DFT results

Calculations on the (010) surface plane of ZrMoO5 (space group C2/c) with r2SCAN yield a surface energy of 0.53 J/m².
Calculations on EuRhIn2 (space group Cmcm) with r2SCAN yield a depth of absorption at 30.4 nm by TDDFT of 14.2 nm, a depth of absorption at 58.4 nm by TDDFT of 16.4 nm, a reflectance at 30.4 nm by TDDFT of 0.95 % and a reflectance at 58.4 nm by TDDFT of 1.96 %.
Calculations on LuCuGe (space group P-6m2) with r2SCAN yield a net magnetic moment of 0.00 μB per atom.
With r2SCAN, we obtain for SrAg2 (space group Imma) a net magnetic moment of 0.00 μB per atom.
With r2SCAN, we obtain for Ti3NbIr2 (space group P4mm) a mean ε2 of the transitions between bands from 800 to 2500 nm of 41.7, a mean absorption of a small sphere in water from 700 to 1350 nm of 3.22 μm² per μm³ and a mean absorption of a small sphere in water from 400 to 700 nm of 9.2 μm² per μm³.
With harmonic phonons in HSE06 (with PBEsol+U's Born charges), we obtain for AlW3O8 (space group P-1) a mean phonon frequency by HSE06 of 410 cm⁻¹, a zero-point energy by HSE06 of 76.3 meV per atom, a lowest phonon among the waves that double the cell (negative if imaginary) by HSE06 of 51 cm⁻¹, a top of the phonon spectrum by HSE06 of 859 cm⁻¹, a root-mean-square displacement of O along one axis at 0 K by HSE06 of 0.0505 Å and a mean force constant of O by HSE06 of 257 N/m.
With r2SCAN, we obtain for Co2NbGa (space group Fm-3m) a shear modulus of 100 GPa and a Young's modulus of 257 GPa.
Calculations on LiGe3SbTe5 (space group R3m) with perturbation theory (r2SCAN) yield an electronic permittivity, as AMSET was given it of 29.9.
Calculations on Ca2Ni4In3 (space group Cmce) with r2SCAN yield a shear modulus of 33 GPa and a Young's modulus of 88 GPa.
With r2SCAN, we obtain for CdSc2Se4 (space group Fd-3m) a calculated least direct gap of 0.89 eV.
Calculations on LiBa3Zr5Ta3O21 (space group Cmc21) with HSE06 yield a calculated band gap of 4.72 eV.
With Boltzmann equation in r2SCAN+rVV10, we obtain for CuSnIrS4 (space group P4122) (temperature: 300) a mean lattice thermal conductivity at 300 K by the Boltzmann equation in r2SCAN of 8.17 W/(m K), a lattice thermal conductivity in its worst direction at 300 K by the Boltzmann equation in r2SCAN of 7.87 W/(m K), a ratio of the best direction's lattice thermal conductivity to the worst's at 300 K by the Boltzmann equation in r2SCAN of 1.12 and a mean width of the phonons, as a share of their frequency, in r2SCAN with dispersion forces at 300 K of 0.9 %.
Calculations on zinc blende HgSe (space group F-43m) with PBEsol yield a volume of 28.8 Å³ per atom. Experiment gives HgSe (F-43m) a volume of 27.98 Å³/atom (diffraction).
With r2SCAN, we obtain for Fe4CoAl2 (space group R-3m) a largest atomic moment of 2.69 μB, a magnetisation of 1.50 T, a size of the spin polarisation at Fermi level of 32 % and a lead of parallel spins over the best other order of 78 meV per magnetic atom.
Calculations on Sr4As2O (space group I4/mmm) with r2SCAN+rVV10 yield an electrons' distance to the next band at their edge of 0.67 eV, a holes' least distance to the next band, among the states near their edge of 0.00 eV, a hole mass in the lightest direction of 0.96 mₑ, a hole mass in the heaviest direction of 1.08 mₑ, a distance from the holes' edge to the other spin's of 0.00 eV and a holes' distance to the next band at their edge of 0.02 eV.
With r2SCAN+rVV10, with independent particles, we obtain for La2Rh3Bi2 (space group Pmmn) a film's extinction coefficient k at 365 nm of 2.22 and a film's refractive index n at 365 nm of 2.71.
Calculations on rock salt PbTe with rev-vdW-DF2 yield a net magnetic moment of 0.00 μB per atom.
Calculations on Cu2InGaO4 (space group P-3m1) with r2SCAN yield a density of 6.36 g/cm³, an energy above competing phases of 66 meV/atom and a cohesive energy of 4.41 eV/atom.
Calculations on the (01-18) surface plane of Pr3Rh7Pd2 (space group R-3m) with r2SCAN yield a surface energy of 1.75 J/m².
With r2SCAN+rVV10, we obtain for the (001) surface of Ga4SnSb2Te (space group I-42m) a surface energy of 0.79 J/m².
With r2SCAN's bands fitted to HSE06's (with spin-orbit coupling), we obtain for CaAg2Te2 (space group P-3m1) a band gap of the bands used, in HSE06 with spin-orbit coupling of 1.52 eV.
With a model fitted to full electron-phonon transport (PBEsol, on bands fitted to HSE06's), we obtain for NaNdO2 (space group I4_1/amd) a best power factor with electrons, as a mean over directions, by a model fitted to full matrix elements of 2.6 μW/(cm K²).
Calculations on CuNbTe2 (space group P2_1/m) with r2SCAN yield a ratio of the second-greatest to the greatest of the three principal plasma energies of 0.84, a share of sunlight that a flat surface absorbs of 59 %, a transmittance of daylight through a film 10 nm thick of 31 %, a plasmonic quality −ε1/ε2 at 633 nm of 0.00, a reflectance at 633 nm of 38 % and a contrast of the reflectance between polarisations at 633 nm of 8 points.
Calculations on LaAgO2 (space group R-3m) with r2SCAN yield a density of 5.95 g/cm³, an energy above competing phases of 23 meV/atom and a cohesive energy of 5.49 eV/atom.